First-principles data

TiMnSe4 (P-3m1, No. 164); r²SCAN; TDDFT reflectance at 58.4 nm 10.6 %; TDDFT reflectance at 30.4 nm 0.07 %; absorption length at 58.4 nm (TDDFT) 18.3 nm; absorption length at 30.4 nm (TDDFT) 56.2 nm
AuCsCl4 (C2/c, No. 15); BSE on r2SCAN; X-ray linear dichroism (XLD) at the chlorine K edge 0.56 Mb; redshift of the first chlorine K-edge peak from the conduction band onset by the Bethe-Salpeter equation 2.9 eV
CoBa2Ge2O7 (P-42_1m, No. 113); r2SCAN+U; atomic volume 16.4 A^3/atom; vs observed: volume 16.32 Å³/atom (300 K, diffraction)
RuSi2 (Cmce); GGA-PBEsol; calculated smallest direct band-gap energy Eg,dir 0.53 eV
Au3Sr2Sb (Imm2, No. 44), start: r²SCAN; G₀W₀@r2SCAN; τe at 2 eV (G₀W₀) 8.7 fs; λ_IMFP of electrons at an energy of 2 eV (G0W0) 3.7 nm; G0W0 hole lifetime at 2 eV 5.9 fs; hole IMFP at 2 eV (G0W0) 2.7 nm; λ_IMFP of electrons at an energy of 5 eV (G0W0) 0.9 nm
GaZnSr (0001) (P6_3/mmc, No. 194); r²SCAN; vacuum work function 2.13 eV
SmIO5 (C2/c, No. 15); r2SCAN+rVV10 (remark: 4f moments left out); total magnetic moment per atom 0.00 Bohr magnetons per atom
Hf2AuAl3 (R-3m); vdW-DF-cx; crystal density 10.27 g/cm3; energy relative to the most stable decomposition products -22 meV/atom; Fermi-level density of states 0.81 per eV per atom
Cu2CdSiSe4 (Pmn21); strained cells' stresses (r2SCAN+rVV10); P-wave modulus (AMSET input) 103 GPa
PtCoAsO6 (P312, No. 149), temperature: 300; HSE; lattice thermal cond. κ_latt ∥ c (T = 300 K, HSE06, Boltzmann eq.) 32.75 W m⁻¹ K⁻¹
In2CuSc (Cmcm, No. 63), gap: HSE06, wavelength: 365, period: 100, width: 30, height: 150; Meep, on PBEsol; extinction ratio of the wire-grid polariser at a wavelength of 365 nm 34.4 dB; TM transmittance of the wire-grid polarizer at 365 nm 68 %
CaF2 (Fm-3m), (111) surface; r2SCAN+rVV10; valence band maximum below the vacuum level 8.53 eV; vs observed: CaF2 (Fm-3m): ionisation energy 11.96 eV (printed as work function, Fermi energy plus half the gap)
Nb4W5 (I4/mmm); r²SCAN; total magnetic moment per atom 0.00 Bohr magnetons per atom
tr3-CaSi2; r²SCAN; total magnetic moment per atom 0.00 Bohr magnetons per atom
SiS (Cmcm); r²SCAN; formation energy from the elements -0.49 eV per atom
Sn2CuLi2 (103) (I4_1/amd, No. 141); r2SCAN+rVV10; vacuum work function 3.66 eV